DFT results

According to r2SCAN+D3(BJ), 1T-niobium ditelluride (+0.75% strain applied along the [112̄0] axis) has a wavenumber of the lowest-lying optical phonon at the Brillouin zone centre (negative if imaginary) of 112.2 cm⁻¹.
According to HSE06, trigonal Co₂SnGe₂ (space group P3̄m1) has a wavenumber of the lowest-lying optical phonon at the Brillouin zone centre (negative if imaginary) of 52.71 cm⁻¹.
At the PBEsol level, trigonal Cr₂MoVN₄ (space group P3m1) (+1.6% biaxial strain parallel to (0001)) shows a density of states within about 0.2 eV of the Fermi energy of 0.553 states/eV per atom, an elastic strain energy of 9.713 meV atom⁻¹ and a mean in-plane stress σ_∥ (positive = tensile) of 11.17 GPa.
At the HSE06 level, monoclinic MgZn₅SSe₅ (space group Cm) shows a calculated smallest valence-to-conduction band gap at the same k-point of 2.241 eV.
According to GW (G₀W₀@r2SCAN), ScGa2AlN4 (space group Cmmm) (+3% biaxial strain in the (010) plane, other dimensions held) has a calculated E_g of 1.10 eV.
According to HSE06, tetragonal potassium tetrabromopalladate(II) (space group I4/mmm) has a volume of 35.5 Å³/atom. Measurements on K2PdBr4 (P4/mmm) find a volume of 33.79 Å³/atom (diffraction).
At the r2SCAN level, cubic Cs₂SrMnI₆ (space group Fm3̄m) shows a m_h* (harmonic average over directions) of 0.712 mₑ, a Γ-point frequency of the computational cell's topmost phonon branch of 136.3 cm⁻¹ and a largest local magnetic moment (spin contribution) of 4.641 μB.
According to HSE06, hexagonal close-packed iridium has a wavenumber of the lowest-lying optical phonon at the Brillouin zone centre (negative if imaginary) of 125.8 cm⁻¹.